Simulation summary

When MnFeZn4 in P4/mmm (+1.6% uniaxial strain along [100], other dimensions held) is calculated with DFT (LDA), the net spin moment is 0.85 μ_B/atom.

We ran DFT-PBEsol on cubic Fe<sub>2</sub>Co in Fd-3m (remark: doubtful) and found that its net spin moment is 1.76 μ_B/atom.

When hexagonal MnGa<sub>2</sub> in P6/mmm is calculated with DFT-PBEsol, the net spin moment is 0.00 μ_B/atom.

We ran AM05 on cubic Mn<sub>2</sub>FeIn in F-43m (remark: not the ground state) and found that its net spin moment is 1.77 μ_B/atom.

We ran WC on tetragonal CrCoPd<sub>2</sub> in P4/mmm and found that its net spin moment is 1.22 μ_B/atom.

When orthorhombic YMnIrGe<sub>2</sub> in F222 is calculated with DFT-HSE06, the net spin moment is 0.75 μ_B/atom.

When hexagonal RuAg<sub>3</sub> in P-6m2 (on the lattice of RuRh3) is calculated with DFT-PBEsol (remark: doubtful), the net spin moment is 0.11 μ_B/atom.

We ran MGGAC on orthorhombic Mn<sub>2</sub>CoB<sub>2</sub> in Cmmm and found that its net spin moment is 1.42 μ_B/atom.

When orthorhombic Fe<sub>3</sub>Co<sub>2</sub> in Fmmm is calculated with DFT (LDA), the net spin moment is 2.12 μ_B/atom.

When tetragonal NaLaVO<sub>4</sub> in P4/nmm is calculated with HSE12 (remark: not the ground state), the net spin moment is 0.14 μ_B/atom.

When tetragonal FeRhSi<sub>2</sub> in P4/mmm (on the lattice of FeCoSi2) is calculated with DFT-PBEsol, the net spin moment is 0.21 μ_B/atom.

We ran DFT-HSE06 on tetragonal Sr<sub>2</sub>NiO<sub>2</sub>F<sub>2</sub> in I4/mmm and found that its net spin moment is 0.00 μ_B/atom.

When trigonal CaMn<sub>2</sub>As<sub>2</sub> in P-3m1 (+1% biaxial strain in the (0001) plane) is calculated with r2SCAN+SOC (remark: not the ground state), the net spin moment is 1.97 μ_B/atom.

We ran DFT (LDA) on orthorhombic VPd<sub>5</sub> in Cmmm and found that its net spin moment is 0.09 μ_B/atom.

When LiFe2IO6 in R3 is calculated with r2SCAN+rVV10, the net spin moment is 0.00 μ_B/atom.

When PdNi2Zn in P4/mmm is calculated with HSE03, the net spin moment is 0.43 μ_B/atom.

We ran DFT-PBEsol on orthorhombic FeBi<sub>2</sub> in Pnnm (remark: doubtful: it relaxed to a cell whose proportions differ from the given one's by over 8%) and found that its net spin moment is 0.38 μ_B/atom.

When tetragonal VRh in P4/mmm (on the lattice of VPt) is calculated with DFT (LDA), the net spin moment is 0.00 μ_B/atom.

We ran DFT-PBEsol on orthorhombic Hf<sub>3</sub>MoZr<sub>2</sub>C<sub>2</sub>N<sub>4</sub> in Amm2 and found that its net spin moment is 0.04 μ_B/atom.

We ran DFT-r2SCAN on D019 Fe3Sn in P63/mmc (-1% uniaxial strain along [1-100]) and found that its net spin moment is 1.99 μ_B/atom. In the lab, Fe3Sn (P63/mmc) shows a net moment of 1.7 μB/atom (at 2 K, by SQUID magnetometry, on a single crystal).

We ran B3LYP on hexagonal MoVTe<sub>4</sub> in P-6m2 and found that its net spin moment is 0.17 μ_B/atom.

When trigonal VSnS<sub>2</sub>Se<sub>2</sub> in P-3m1 (-1% biaxial strain in the (0001) plane) is calculated with HSEsol, the net spin moment is 0.17 μ_B/atom.

When CaCoAuGe2 in F222 is calculated with DFT-PBEsol, the net spin moment is 0.26 μ_B/atom.

When monoclinic K<sub>2</sub>SrCdNiS<sub>4</sub> in Cm is calculated with BEEF-vdW, the net spin moment is 0.22 μ_B/atom.